DFT results

We ran HSE06 on a two-dimensional structure of InS (2L, θ = 180°, S-over-hollow registry) and found that its electron affinity is 4.36 eV.
When TiTaWVC2 (Pm) (1 + 1 superlattice) is calculated with PBE, the formation energy is -0.53 eV per atom.
We ran WC on a two-dimensional structure of C and found that its work function is 4.32 eV.
When a two-dimensional structure of InTe (two stacked monolayers, same orientation, tellurium over hollow sites) is calculated with HSE06, the theoretical band gap is 1.54 eV.
We ran SevenNet-0 (machine-learned potential) on Ta4NbVN6 (P-6) (superlattice with 2/2 periodicity) and found that its volume is 11.4 Å³ per atom.
We ran r2SCAN on Mo2P2O (R-3m) and found that its theoretical band gap is 0.00 eV.
When SnGeSeS (Cm) (superlattice with 4/4 periodicity) is calculated with PBEsol, the formation energy is -0.32 eV per atom.
When a two-dimensional structure of BSb is calculated with HSE06, the ionization energy is 4.74 eV.
When Cs2CdPbF6 (Fm-3m) (superlattice with 1/1 periodicity) is calculated with LDA, the volume is 18.9 Å³ per atom.
When Ti2AlC MAX phase (P63/mmc) is calculated with PET-OMAD-S (machine-learned potential), the formation energy is -0.76 eV per atom.
When ordered Si0.5Ge0.5 (Pmma) (superlattice with 2/2 periodicity) is calculated with Tersoff (force field), the bulk modulus is 86 GPa.
When KNbO3 (P4mm) is calculated with PBEsol (remark: doubtful), the hole mass (harmonic mean over directions) is 1.481 m_e.
We ran MACE-MPA-0 (machine-learned potential) on Hf2Ti2CN (P2) (superlattice with 2/2 periodicity) and found that its shear modulus (Hill average) is 90.34 GPa and its Young's modulus (Hill average) is 230.5 GPa.
When a sheet of NbSe2 (two layers, turned 180°, Se over a hollow) is calculated with LDA, the work function is 5.84 eV.
When LaPd2Ga2 (P4/nmm) is calculated with optB88-vdW, the volume is 20.2 Å³ per atom.
In the lab, AgAlSe2 (I-42d) shows a band gap of 2.5 eV. When chalcopyrite AgAlSe2 (I-42d) is calculated with SCAN, the theoretical band gap is 1.63 eV.